First-principles data

Ta2W2Se7Te [P3m1, No. 156] by PBE+D3(BJ) => average volume per atom 21.1 Å³/atom
Co2Al [P-3m1, No. 164] by EAM (force field) => average volume per atom 12.4 Å³/atom
Y3Sc2InN6 [P2/m] by DFT-PBEsol => average volume per atom 13.1 Å³/atom
NbMo [Cmmm, No. 65] by PET-MAD-S 1.6 (machine-learned potential) => average volume per atom 16.8 Å³/atom
VMoN2 [P-3m1, No. 164], P-3m1 order with 12% unlike pairs by DFT-PBEsol => average volume per atom 9.1 Å³/atom
bct Si [I4/mmm] by GFN1-xTB (tight binding) => average volume per atom 23.1 Å³/atom [experiment: Si (Fd-3m): volume = 20.02 Å³/atom (298 K, diffraction)]
Cd2AsBr [P3m1, No. 156] by PBE+D3(BJ) => average volume per atom 30.9 Å³/atom
ordered W0.5Mo0.5N [Pmc21, No. 26], -0.8% biaxial strain in the (010) plane by PET-MAD-S 1.6 (machine-learned potential) => average volume per atom 10.0 Å³/atom
Ta3Mn4C7 [Cmcm, No. 63] by DFT-PBE => average volume per atom 9.8 Å³/atom
rock-salt LaTe [Fm-3m] by DFT-PBEsol => average volume per atom 32.6 Å³/atom [experiment: volume = 33.22 Å³/atom (diffraction)]
Pt2Si3 [P63/mmc, No. 194], +0.8% biaxial strain in the (0001) plane by DFT-PBE => average volume per atom 16.4 Å³/atom
Hf2TiVO8 [Cm, No. 8], -2% biaxial strain in the (100) plane by SevenNet-0 (machine-learned potential) => average volume per atom 13.1 Å³/atom
V2AlO4 [I41/amd, No. 141], -1% biaxial strain in the (001) plane by SevenNet-l3i5 (machine-learned potential) => average volume per atom 10.5 Å³/atom [experiment: unstrained V2AlO4 (Fd-3m): volume = 9.82 Å³/atom (diffraction)]
Zn2SeTe [R3m], -2% uniaxial strain along [0001] by RPBE => average volume per atom 28.5 Å³/atom
HfZr2TiN4 [Pmm2, No. 25], +1% uniaxial strain along [100] by DFT-PBE => average volume per atom 11.5 Å³/atom
ordered GaSb0.5As0.5 [P3m1, No. 156] by DFT (LDA) => average volume per atom 25.0 Å³/atom
ordered In0.5Al0.5Sb [P3m1, No. 156] by SevenNet-l3i5 (machine-learned potential) => average volume per atom 33.1 Å³/atom
CaPdCoSb2 [P-4m2] by DFT-PBE => average volume per atom 22.2 Å³/atom
ZnSnN2 (zinc tin nitride) [P-4m2, No. 115] by PET-OMat-S+D3(BJ) (machine-learned potential) => average volume per atom 13.6 Å³/atom
KLiTe [P4/nmm, No. 129], +1.5% biaxial strain in the (001) plane by DFT-PBEsol => average volume per atom 29.6 Å³/atom [experiment: unstrained KLiTe (P4/nmm): volume = 30.12 Å³/atom (diffraction)]
TiWRh2 [P4/mmm, No. 123] by DFT-PBEsol => average volume per atom 14.4 Å³/atom
NbMo3As4 [Pm], +1% biaxial strain in the (001) plane by PET-MAD-S 1.6 (machine-learned potential) => average volume per atom 16.9 Å³/atom
AgCu2In [F-43m, No. 216], at 8 GPa by DFT-PBE => average volume per atom 15.0 Å³/atom
Mo4SSe7 [Cm], -0.8% uniaxial strain along [010] by PBE+D3(BJ) => average volume per atom 19.3 Å³/atom
TaMo2SnSe3S5 [P3m1, No. 156] by PBE+D3(BJ) => average volume per atom 19.7 Å³/atom
PdPtSe4O10 [P-1, No. 2], +2.4% uniaxial strain along [001] by rVV10 => average volume per atom 15.0 Å³/atom
YSc4InN6 [Amm2, No. 38], +2.4% biaxial strain in the (001) plane by DFT-r2SCAN => average volume per atom 14.6 Å³/atom
ordered Hf0.75Zr0.25S2 [P-4m2, No. 115] by MACE-MPA-0 (machine-learned potential) => average volume per atom 20.7 Å³/atom
SrSn2As2 [R-3m, No. 166], +1.6% biaxial strain in the (0001) plane by DFT-r2SCAN => average volume per atom 28.5 Å³/atom [experiment: unstrained SrSn2As2 (R-3m): volume = 27.27 Å³/atom (diffraction)]
AlI (aluminium monoiodide) [C2/m, No. 12] by rev-vdW-DF2 => average volume per atom 31.4 Å³/atom
Ga5AlN6 [P31m, No. 157], +3% biaxial strain in the (0001) plane by PET-OMat-S (machine-learned potential) => average volume per atom 12.1 Å³/atom
AuScF4 [Cmmm] by r2SCAN+D3(BJ)-ATM => average volume per atom 16.2 Å³/atom